At the PET-MAD-S 1.6 (machine-learned potential) level, AlGa2P2Sb [P3m1] shows an arithmetic mean of the Voigt and Reuss shear moduli of 39.46 GPa, a Young's modulus (Voigt–Reuss–Hill average) of 98.96 GPa, a second-order elastic constant C11 of 122.5 GPa, a second-order elastic constant C12 of 39.59 GPa, a second-order elastic constant C13 of 34.62 GPa and a second-order elastic constant C33 of 141.7 GPa.

According to SevenNet-0 (machine-learned potential), TaHfC2 [R3m] has an arithmetic mean of the Voigt and Reuss shear moduli of 117.0 GPa, a Young's modulus (Voigt–Reuss–Hill average) of 306.6 GPa, a second-order elastic constant C11 of 430.4 GPa, a second-order elastic constant C12 of 165.7 GPa, a second-order elastic constant C13 of 184.5 GPa and a second-order elastic constant C33 of 498.5 GPa. Experimentally, TaHfC2 (alloy, Fm-3m) has a Young's modulus of 559.3 GPa.

At the PET-MAD-S 1.6 (machine-learned potential) level, NaAgC2 [P4/mmm] shows an arithmetic mean of the Voigt and Reuss shear moduli of 21.37 GPa, a Young's modulus (Voigt–Reuss–Hill average) of 54.80 GPa, a second-order elastic constant C11 of 40.97 GPa, a second-order elastic constant C12 of 17.69 GPa, a second-order elastic constant C13 of 4.93 GPa and a second-order elastic constant C33 of 367.2 GPa.

According to SevenNet-l3i5 (machine-learned potential), NbHf3C2N2 [P-6m2] has an arithmetic mean of the Voigt and Reuss shear moduli of 122.7 GPa, a Young's modulus (Voigt–Reuss–Hill average) of 314.0 GPa, a second-order elastic constant C11 of 403.4 GPa, a second-order elastic constant C12 of 155.5 GPa, a second-order elastic constant C13 of 139.2 GPa and a second-order elastic constant C33 of 466.4 GPa.

At the MACE-MPA-0 (machine-learned potential) level, Zn2Ti6C [P-62m] shows an arithmetic mean of the Voigt and Reuss shear moduli of 54.95 GPa, a Young's modulus (Voigt–Reuss–Hill average) of 143.8 GPa, a second-order elastic constant C11 of 187.8 GPa, a second-order elastic constant C12 of 79.63 GPa, a second-order elastic constant C13 of 97.56 GPa and a second-order elastic constant C33 of 202.2 GPa.

At the SevenNet-0 (machine-learned potential) level, TiZrP2O [C2/m] shows an arithmetic mean of the Voigt and Reuss shear moduli of 29.15 GPa, a Young's modulus (Voigt–Reuss–Hill average) of 77.87 GPa, a Poisson's ratio (Hill) of 0.336, a v_L (polycrystal) of 5.256 km s⁻¹, a v_t (polycrystal) of 2.615 km s⁻¹ and a Θ_D (elastic) of 340.4 K.

According to PET-OMAD-S (machine-learned potential), CuScBaTe3 [Cmcm] has an arithmetic mean of the Voigt and Reuss shear moduli of 23.35 GPa, a Young's modulus (Voigt–Reuss–Hill average) of 58.87 GPa, a Poisson's ratio (Hill) of 0.261, a v_L (polycrystal) of 3.416 km s⁻¹, a v_t (polycrystal) of 1.944 km s⁻¹ and a Θ_D (elastic) of 211.4 K.

According to PBEsol, K2PtO2 [Cmc21] has an arithmetic mean of the Voigt and Reuss shear moduli of 19.21 GPa, a Young's modulus (Voigt–Reuss–Hill average) of 52.21 GPa, a Poisson's ratio (Hill) of 0.359, a v_L (polycrystal) of 3.771 km s⁻¹ and a v_t (polycrystal) of 1.770 km s⁻¹.

According to PET-OMAD-S (machine-learned potential), Al3Zn2Nb [P4/mmm] has an arithmetic mean of the Voigt and Reuss shear moduli of 24.16 GPa, a Young's modulus (Voigt–Reuss–Hill average) of 66.88 GPa, a second-order elastic constant C11 of 175.2 GPa, a second-order elastic constant C12 of 68.03 GPa, a second-order elastic constant C13 of 47.66 GPa and a second-order elastic constant C33 of 186.8 GPa.

According to MACE-MPA-0 (machine-learned potential), SnTaTi2 [Ama2] has an arithmetic mean of the Voigt and Reuss shear moduli of 45.54 GPa, a Young's modulus (Voigt–Reuss–Hill average) of 122.3 GPa, a Poisson's ratio (Hill) of 0.343, a v_L (polycrystal) of 4.584 km s⁻¹, a v_t (polycrystal) of 2.241 km s⁻¹ and a Θ_D (elastic) of 285.4 K.

At the SevenNet-l3i5 (machine-learned potential) level, La3AsO6 [R-3] shows an arithmetic mean of the Voigt and Reuss shear moduli of 33.28 GPa, a Young's modulus (Voigt–Reuss–Hill average) of 90.29 GPa, a second-order elastic constant C11 of 174.2 GPa, a second-order elastic constant C12 of 89.18 GPa, a second-order elastic constant C13 of 87.18 GPa and a second-order elastic constant C33 of 106.7 GPa.

According to MACE-MPA-0 (machine-learned potential), IrHf2 [P4/mmm] has an arithmetic mean of the Voigt and Reuss shear moduli of 41.10 GPa, a Young's modulus (Voigt–Reuss–Hill average) of 113.4 GPa, a second-order elastic constant C11 of 195.9 GPa, a second-order elastic constant C12 of 148.2 GPa, a second-order elastic constant C13 of 135.7 GPa and a second-order elastic constant C33 of 187.0 GPa.

At the PET-OMAD-S (machine-learned potential) level, Ba3S2Te [P-3m1] shows an arithmetic mean of the Voigt and Reuss shear moduli of 21.83 GPa, a Young's modulus (Voigt–Reuss–Hill average) of 55.22 GPa, a second-order elastic constant C11 of 66.01 GPa, a second-order elastic constant C12 of 22.86 GPa, a second-order elastic constant C13 of 29.10 GPa and a second-order elastic constant C33 of 58.22 GPa.

According to PET-OMat-S (machine-learned potential), Mg3BN3 [P4/mmm] has an arithmetic mean of the Voigt and Reuss shear moduli of 54.10 GPa, a Young's modulus (Voigt–Reuss–Hill average) of 139.6 GPa, a second-order elastic constant C11 of 244.1 GPa, a second-order elastic constant C12 of 27.57 GPa, a second-order elastic constant C13 of 56.03 GPa and a second-order elastic constant C33 of 229.9 GPa.

At the MACE-MPA-0 (machine-learned potential) level, ZnHgCd2SeS3 [Pmm2] shows an arithmetic mean of the Voigt and Reuss shear moduli of 16.80 GPa, a Young's modulus (Voigt–Reuss–Hill average) of 45.41 GPa, a highest Γ-point phonon frequency of the simulation cell of 276.2 cm⁻¹, a mixing enthalpy with respect to Pmm2 Cd2HgZnSe4 and Pmm2 Cd2HgZnS4 of 5.031 meV atom⁻¹, a Poisson's ratio (Hill) of 0.352 and a v_L (polycrystal) of 3.699 km s⁻¹.

At the PET-MAD-S 1.6 (machine-learned potential) level, GaCsPH [P3m1] shows an arithmetic mean of the Voigt and Reuss shear moduli of 22.55 GPa, a Young's modulus (Voigt–Reuss–Hill average) of 56.74 GPa, a second-order elastic constant C11 of 83.79 GPa, a second-order elastic constant C12 of 19.16 GPa, a second-order elastic constant C13 of 28.09 GPa and a second-order elastic constant C33 of 44.80 GPa.

At the GFN1-xTB (tight binding) level, AgPt7 [Fm-3m] shows an arithmetic mean of the Voigt and Reuss shear moduli of 2.50 GPa, a Young's modulus (Voigt–Reuss–Hill average) of 7.48 GPa, a second-order elastic constant C11 of 193.7 GPa, a second-order elastic constant C12 of 180.1 GPa, a second-order elastic constant C44 of 1.09 GPa and a Poisson's ratio (Hill) of 0.493.

At the PET-OMat-S (machine-learned potential) level, Zn2Cs2AsSb [P-6m2] shows an arithmetic mean of the Voigt and Reuss shear moduli of 17.43 GPa, a Young's modulus (Voigt–Reuss–Hill average) of 42.19 GPa, a second-order elastic constant C11 of 68.47 GPa, a second-order elastic constant C12 of 14.79 GPa, a second-order elastic constant C13 of 7.53 GPa and a second-order elastic constant C33 of 35.33 GPa.

According to PET-OMat-S (machine-learned potential), BeGeN2 [I-42d] has an arithmetic mean of the Voigt and Reuss shear moduli of 138.5 GPa, a Young's modulus (Voigt–Reuss–Hill average) of 334.2 GPa, a second-order elastic constant C11 of 306.3 GPa, a second-order elastic constant C12 of 130.8 GPa, a second-order elastic constant C13 of 126.9 GPa and a second-order elastic constant C33 of 328.6 GPa.

At the PET-OMAD-S (machine-learned potential) level, t-HfO2 (under 5 GPa) shows an arithmetic mean of the Voigt and Reuss shear moduli of 93.26 GPa, a Young's modulus (Voigt–Reuss–Hill average) of 244.6 GPa, a second-order elastic constant C11 of 419.7 GPa, a second-order elastic constant C12 of 244.4 GPa, a second-order elastic constant C13 of 81.08 GPa and a second-order elastic constant C33 of 345.8 GPa. As measured, HfO2 (P21/c) at ambient pressure has a shear modulus of 109.2 GPa (powder, sonic resonance at room temperature). As measured, HfO2 (monoclinic, P21/c) at ambient pressure has a Young's modulus of 240 GPa (298 K).

According to LDA, PbIrNb [F-43m] has an arithmetic mean of the Voigt and Reuss shear moduli of 60.32 GPa, a Young's modulus (Voigt–Reuss–Hill average) of 163.3 GPa, a second-order elastic constant C11 of 266.6 GPa, a second-order elastic constant C12 of 144.9 GPa and a second-order elastic constant C44 of 59.95 GPa.

At the PBEsol level, MoYN3 [Cmcm] shows an arithmetic mean of the Voigt and Reuss shear moduli of 72.33 GPa, a Young's modulus (Voigt–Reuss–Hill average) of 187.7 GPa, a Poisson's ratio (Hill) of 0.297, a v_L (polycrystal) of 6.638 km s⁻¹ and a v_t (polycrystal) of 3.565 km s⁻¹.

At the PET-OMAD-S (machine-learned potential) level, VWN2 [P-62m] shows an arithmetic mean of the Voigt and Reuss shear moduli of 194.6 GPa, a Young's modulus (Voigt–Reuss–Hill average) of 491.8 GPa, a highest Γ-point phonon frequency of the simulation cell of 665.2 cm⁻¹, a Poisson's ratio (Hill) of 0.264, a v_L (polycrystal) of 7.174 km s⁻¹ and a v_t (polycrystal) of 4.065 km s⁻¹.

At the PBEsol level, Pb5Mg2S5Se2 [R3m] shows an arithmetic mean of the Voigt and Reuss shear moduli of 32.25 GPa, a Young's modulus (Voigt–Reuss–Hill average) of 82.30 GPa, a second-order elastic constant C11 of 96.70 GPa, a second-order elastic constant C12 of 37.78 GPa and a second-order elastic constant C13 of 46.37 GPa.